DFT results

Calculations on PbSnZr2O6 (#123) with revTPSS yield a theoretical bandgap of 1.97 eV.

Calculations on ZrTiO4 (I-4m2) (+1.5% uniaxial strain along [001]) with GW (G0W0 from PBEsol) yield a theoretical bandgap of 3.88 eV. Experimentally, unstrained ZrTiO4 (alloy, Pbcn) has a band gap of 3.65 eV (diffuse reflectance at room temperature).

With DFT (PBE), we obtain for Zn2SeTe (P3m1) a theoretical bandgap of 0.45 eV. Measurements on ZnSe0.5Te0.5 (alloy, F-43m) find a band gap of 2.3 eV.

Calculations on luzonite-type InGa3As4 (-1.2% equibiaxial strain in (001)) with DFT (r2SCAN) yield a theoretical bandgap of 0.62 eV. In the lab, In0.25Ga0.75As (alloy, F-43m) shows a band gap of 1.18 eV (film, strained on GaAs, optical measurement).

Calculations on NaCl-type rubidium hydride with DFT (PBE) yield a theoretical bandgap of 2.88 eV. Measurements on it find an optical gap of 4.91 eV (at an unstated temperature, by optical transmission).

Calculations on a nanosheet of WZrS3Se with DFT-LDA yield a theoretical bandgap of 0.00 eV.

Calculations on InAlN2 (#156) (uniaxial strain ε = +1.5% along [0001]) with PBE0@PBE yield a theoretical bandgap of 2.26 eV. In experiments on Al0.5In0.5N (alloy, wurtzite, P63mc), the optical gap is 2.56 eV (film, sputtered on sapphire, degenerate n-type 10^20-10^21 cm-3, Burstein-Moss shifted).

Calculations on Ga2TeSe (#187) (4 GPa) with HSE06@PBE yield a theoretical bandgap of 0.69 eV. Experimentally, GaTe0.5Se0.5 (alloy, monoclinic, C2/m) has a band gap of 1.8 eV (nanostructure, photoluminescence).

With hybrid DFT (HSE06), we obtain for bismuth(III) telluride (#166) a theoretical bandgap of 0.57 eV. Experimentally, Bi2Te3 (R-3m) has a band gap of 0.13 eV (298 K).

Calculations on NaLaRu2O6 (#121) (-0.8% equibiaxial strain in (001)) with DFT (PBE) yield a theoretical bandgap of 0.00 eV.

Calculations on Na4AgCl5 (#71) (uniaxial strain ε = -0.5% along [010]) with DFT (PBE) yield a theoretical bandgap of 2.67 eV.

Calculations on MgS2 (R-3m) (started as R-3m) with PBE+D3(BJ) yield a theoretical bandgap of 0.87 eV.

Calculations on iron palladium (#187) with PBE+D2 yield a theoretical bandgap of 0.00 eV.

Calculations on Ge2HfZrO6 (R3m) with PBE0 (remark: doubtful: the step to a band edge, which was taken from another method's bands, may not hold here) yield a theoretical bandgap of 5.50 eV.

Calculations on InAl3N4 (#156) with GW (G0W0 from PBE) yield a theoretical bandgap of 2.40 eV.

Calculations on PrO2 (#225) with DFT (PBE) (remark: 4f levels left out) yield a theoretical bandgap of 0.00 eV. When it is measured, the band gap is 2.0 eV (fluorite, powder, diffuse reflectance).

Calculations on IrRhCo2 (#166) (+0.75% shear deformation between [0001] and [1-100]) with vdW-DF2 yield a theoretical bandgap of 0.00 eV.

With DFT (PBEsol), we obtain for Sr10Ge3Si3 (#22) a theoretical bandgap of 0.00 eV.

With DFT-LDA, we obtain for WTiSi2 (R-3m) a theoretical bandgap of 0.00 eV.

Calculations on Mg3Cd5Te8 (Amm2) (Amm2 order with 38% unlike pairs) with HSE06@PBE yield a theoretical bandgap of 1.83 eV.

Calculations on kyanite (Al2SiO5) with DFT (PBEsol) yield a theoretical bandgap of 5.17 eV. Experiment gives it a band gap of 9.4 eV (kyanite, 300 K, normal-incidence specular reflectance).

Calculations on Pb3SnO (#221) (in the unit cell of Ca3SnO) with hybrid DFT (HSE06) yield a theoretical bandgap of 0.00 eV.

With DFT (PBE), we obtain for zinc telluride (+0.75% equibiaxial strain in (001)) a theoretical bandgap of 0.99 eV. Experiment gives unstrained ZnTe (F-43m) a band gap of 2.26 eV (298 K).

With HSE06@PBE, we obtain for rock-salt CsCl (Fm-3m) a theoretical bandgap of 6.10 eV. In experiments on CsCl (Pm-3m), the band gap is 8.3 eV.

With LAK, we obtain for BaSrHf2O6 (#225) (-3.6% equibiaxial strain in (001)) a theoretical bandgap of 4.44 eV.

Calculations on HfZrSi2O8 (#21) (in the unit cell of HfZrTi2O8) with DFT (PBE) yield a theoretical bandgap of 3.41 eV.

Calculations on CdZn3S4 (#156) (+1.5% equibiaxial strain in (10-10)) with DFT-LDA yield a theoretical bandgap of 1.11 eV. Experimentally, Cd0.25Zn0.75S (alloy, P63mc) has a band gap of 3.2 eV (film, optical absorption).

Calculations on SiSn (#51) with DFT-LDA yield a theoretical bandgap of 0.00 eV.

Calculations on W3MoO12 (#107) (+0.5% equibiaxial strain in (001)) with DFT (PBEsol) yield a theoretical bandgap of 0.33 eV.

Calculations on HgZnS2 (#156) (under biaxial strain of +1% in the (10-10) plane, other dimensions fixed) with DFT (PBEsol) yield a theoretical bandgap of 0.31 eV.

Calculations on Y4O3S3 (P2/m) with hybrid DFT (HSE06) yield a theoretical bandgap of 1.70 eV.

With PBEsol+D3, we obtain for cubic cesium thallium trichloride (#225) (uniaxial strain ε = +3% along [111]) a theoretical bandgap of 0.34 eV. In the lab, unstrained CsTlCl3 (perovskite) shows an optical gap of 2.5 eV (approximate).